{"formula": "Pb2HfGeN4", "sg": "#8", "case": "+1% strain applied along the [100] axis", "xc": "MACE-MPA-0 (machine-learned potential)", "volume [Å³ per atom]": 17}
{"formula": "TiNb2N3", "sg": "P-3m1", "xc": "SevenNet-l3i5 (machine-learned potential)", "elastic constant C44 [GPa]": 113.1, "Poisson's ratio (Hill average)": 0.356, "longitudinal speed of sound in a polycrystal [km/s]": 7.358, "transverse speed of sound in a polycrystal [km/s]": 3.481, "elastic Debye temperature [K]": 531.0}
{"formula": "Ba3NAs", "sg": "Pm-3m", "case": "+0.5% uniaxial strain along [111]", "xc": "r²SCAN+D3(BJ)", "volume [Å³ per atom]": 32}
{"formula": "NbZr2TiSi8", "sg": "#38", "xc": "DFT (PBEsol)", "volume [Å³ per atom]": 15}
{"formula": "alpha-quartz silicon(IV) oxide", "case": "+1.5% (11-20) biaxial strain, out-of-plane dimension fixed", "xc": "DFT (PBEsol)", "computed smallest direct gap [eV]": 6.014, "experimental value": "unstrained SiO2 (P42/mnm): optical gap 8.75 eV (single crystal, 290 K, optical absorption threshold)"}
{"formula": "BN (boron nitride)", "sg": "#187", "case": "+3% axial strain along [11-20] at fixed cross-section", "xc": "DFT-LDA", "energy relative to the unstrained cell [meV/atom]": 21.07, "uniaxial stress, positive in tension [GPa]": 25.16}
{"formula": "Li2ClF", "sg": "#123", "case": "+1.5% strain applied along the [100] axis", "xc": "PET-OMAD-S (machine-learned potential)", "energy relative to the unstrained cell [meV/atom]": 0.649, "uniaxial stress, positive in tension [GPa]": 1.100}
{"formula": "cubic PbTiO3", "sg": "Pm-3m", "xc": "DFT (PBEsol)", "remark": "doubtful", "mean electron mass [electron masses]": 0.64}
{"formula": "BiIn3Se2Te4", "sg": "Imm2", "xc": "PW91", "remark": "doubtful", "density of states within about 0.2 eV of the Fermi level [states/eV per atom]": 0.494}
{"formula": "Mn2PCl", "sg": "R-3m", "case": "at 6 GPa", "xc": "DFT (r2SCAN)", "net moment [μB per atom]": 0.0}
{"formula": "AlTa2IrCo8", "sg": "#8", "xc": "PET-OMat-S (machine-learned potential)", "volume [Å³ per atom]": 12}
{"formula": "HgTe", "sg": "P3221", "xc": "PBE+D3", "volume [Å³ per atom]": 31, "experimental value": "HgTe (F-43m): volume 34.01 Å³/atom (diffraction)"}
{"formula": "MnCo6Pt", "sg": "#123", "xc": "DFT (PBEsol)", "remark": "doubtful", "volume [Å³ per atom]": 11}
{"formula": "Zn3STe2", "sg": "#21", "xc": "Stillinger-Weber (force field)", "volume [Å³ per atom]": 25}
{"formula": "Sr3BiNiO6", "sg": "#15", "xc": "DFT (r2SCAN)", "net moment [μB per atom]": 0.1}
{"formula": "Na4MnFe3O8", "sg": "P2/m", "xc": "PBE+U", "lattice constant a [Å]": 5.252, "lattice constant b [Å]": 6.196, "lattice constant c [Å]": 5.667, "β of the conventional cell [°]": 107.2}
{"formula": "Nb2HfN3", "sg": "#12", "xc": "DFT (PBEsol)", "volume [Å³ per atom]": 11}
{"formula": "wurtzite lithium bromide", "sg": "#186", "xc": "HSE06@PBE", "computed smallest direct gap [eV]": 6.066, "experimental value": "LiBr (rock salt, Fm-3m): band gap 7.6 eV (mostly low-temperature values)"}
{"formula": "ordered W0.5Mo0.5Ge0.5Si1.5", "sg": "#6", "case": "+2% (001) biaxial strain, out-of-plane dimension fixed", "xc": "PET-MAD-S 1.6 (machine-learned potential)", "energy relative to the unstrained cell [meV/atom]": 15.24, "mean in-plane stress, positive in tension [GPa]": 8.569}
{"formula": "Ga2AlPAs2", "sg": "#119", "xc": "DFT (PBE)", "mean electron mass [electron masses]": 0.09}
{"formula": "YGaAl2N4", "sg": "#156", "xc": "HSE06@PBE", "computed band gap [eV]": 2.9}
{"formula": "AgAlGe", "sg": "#216", "xc": "DFT (PBEsol)", "computed band gap [eV]": 0.0}
{"formula": "NaCsSe", "sg": "P4/nmm", "xc": "WC", "remark": "without LO-TO splitting", "top optical phonon [cm⁻¹]": 195}
{"formula": "Pb2ZrTiO6", "sg": "I4mm", "case": "+2.4% uniaxial strain along [001], other dimensions held", "xc": "DFT (PBEsol)", "mean distance to the nearest neighbour [Å]": 2.045, "shortest distance from Pb to its first shell of neighbours [Å]": 2.531, "longest distance from Pb to its first shell of neighbours [Å]": 2.890}